When rhombohedral rubidium azide (RbN3) (R-3m) is calculated with r²SCAN, the energy of formation is -0.15 eV per atom. In the lab, RbN3 (I4/mcm) shows a formation enthalpy of -0.4184 kJ/mol, or -0.001084 eV/atom (298 K, tabulated standard enthalpy of formation).
When a neutral O vacancy in GdCuO2 (R-3m) (O-rich) is calculated with r²SCAN, the defect formation energy is 5.44 eV.
We ran r²SCAN on Li3La2P3 (R-3m) and found that its net moment is 0.00 μB per atom.
We ran r²SCAN on tetragonal SrNiN (P4_2/mmc) (spin-paired calculation) and found that its density is 5.36 g/cm³ and its cohesive energy is 4.38 eV/atom.
When the 4H polytype of SiC containing 10^18.8 Al dopant atoms/cm³ after growth at 1950 °C in a 10^−1 bar hydrogen ambient with anion share 0.9 is calculated with VASP (PBEsol) (remark: hydrogen from H2 or its compound with the anion, whichever gives it the lower chemical potential), the log10 of the holes per cm³ is 18.08, the log10 of the compensating charge per cm³ is 14.31 and the supersaturation is -1.19 eV.
When cubic YMo2 (Fd-3m) is calculated with GGA-PBE, the density is 7.82 g/cm³, the energy above competing phases is 108 meV/atom, the cohesive energy is 5.49 eV/atom and the states at Fermi level is 1.05 per eV per atom.
We ran r²SCAN on the (0001) surface of GaTe (P63/mmc) and found that its ionization potential is 5.21 eV. When GaTe (C2/m) is measured, the ionisation energy is 4.95 eV.
When L12 triuranium silicide is calculated with GGA-PBE, the volume is 19.3 Å³ per atom. In the lab, it shows a volume of 20.52 Å³/atom (diffraction).
When Na2MgCl4 (Pbam) is calculated with r2SCAN+rVV10, the energy of formation is -2.18 eV per atom.
When tetragonal Ba2BiInO6 (I4/mmm) is calculated with r²SCAN, the density is 7.59 g/cm³, the energy above competing phases is 12 meV/atom and the cohesive energy is 4.71 eV/atom.
We ran our DFT code (PBEsol) on Si: the Si(001) surface with 1 Cl, 3 Ge and 2 Si added, structure 5c4773 and found that its energy from the start is -0.35 eV.
We ran rev-vdW-DF2 on SrSn2Br6 (C2/m) and found that its net moment is 0.00 μB per atom.
We ran B3LYP-D3(BJ) on HF/TFA (120 °C, 10000 Pa) (remark: the pressure is the additive's, beside 1,000 Pa of HF) and found that its helper's saddle energy on nitride is -0.45 eV.
When WS2–MoS2 alloy (20% MoS2) doped with Ta to 10^20.55 cm⁻³ and grown at 1025 °C at anion share 0.7 is calculated with our DFT code (r2SCAN) (remark: in holes, at the solubility limit), the log10 of the doping limit per cm³ is 20.78.
We ran RPBE on the (0001) surface of ZrCu2P2 (P-3m1) and found that its adsorption energy of H by RPBE is 0.68 eV.
When Al2O3: α-Al2O3 with 1 Hf added, and 1 Al and 2 O removed, in charge state +1, structure 4fbc76 is calculated with our DFT code (PBEsol), the energy from the start is 0.00 eV.
When orthorhombic tantalum oxytrifluoride (TaOF3) (Cmcm) is calculated with r2SCAN+rVV10, the energy of formation is -3.42 eV per atom.
We ran VASP (PBE) on 4H-C (10 µm thick, doping 2e15 cm⁻³) (remark: an upper limit) and found that its log10 of the tunnelling current at breakdown is -20 A/cm².
When WSe2, doped with 10^20.64 cm⁻³ Ta, grown at 1000 °C with anion share 0.6 is calculated with VASP (PBEsol with hybrid band edges), the log10 of the holes per cm³ is 20.64, the acceptor level is 0.158 eV and the supersaturation is -0.0712 eV.
We ran r²SCAN on Ca2Pd8As (P4/mmm) and found that its density is 8.99 g/cm³, its energy above competing phases is 39 meV/atom, its cohesive energy is 4.17 eV/atom and its states at Fermi level is 0.28 per eV per atom.
When Li2Mg2AlP3 (Imm2) is calculated with HSE, the computed least direct gap is 2.38 eV.
We ran r²SCAN on Ba2SrYPd4 (Pmm2) and found that its energy of formation is -0.62 eV per atom.
When Tl2Re3Se6 (C2/c) is calculated with r²SCAN, the net moment is 0.00 μB per atom.
We ran PBE-D3(BJ) on LAU-type SiGeO4 at 258 K and 3 bar and found that its energy above the quartz form is 17.8 kJ/mol per T.
We ran r2SCAN+rVV10 on trigonal Mg2BeCl6 (P-31m) and found that its net moment is 0.00 μB per atom.
We ran r2SCAN+rVV10 on hexagonal CsScO2 (P6_3/mmc) and found that its density is 5.47 g/cm³, its energy above competing phases is 77 meV/atom and its cohesive energy is 5.56 eV/atom.
When Y3S7 (Im-3m) is calculated with r²SCAN, the density is 3.88 g/cm³, the energy above competing phases is 406 meV/atom, the cohesive energy is 4.70 eV/atom and the states at Fermi level is 0.39 per eV per atom.
We ran r²SCAN on orthorhombic HfBH (Cmcm) and found that its computed band gap is 0.00 eV.
We ran GGA-PBE on a (211)-oriented surface of antiperovskite Ca3SnO (Pm-3m) and found that its surface energy is 0.87 J/m².
We ran r2SCAN+rVV10 on tetragonal LaNi2Sn2 (P4/nmm) and found that its energy of formation is -0.60 eV per atom.
We ran r²SCAN on the (100) surface of ThRhSi3 (I4mm) and found that its work function is 3.93 eV.
We ran our DFT code (r2SCAN) on GaAs with 45% AlAs, doped with 10^19 cm⁻³ Be, grown at 900 °C with anion share 0.65 and found that its log10 of the holes per cm³ is 19.00, its acceptor level is 0.0371 eV and its supersaturation is -0.721 eV.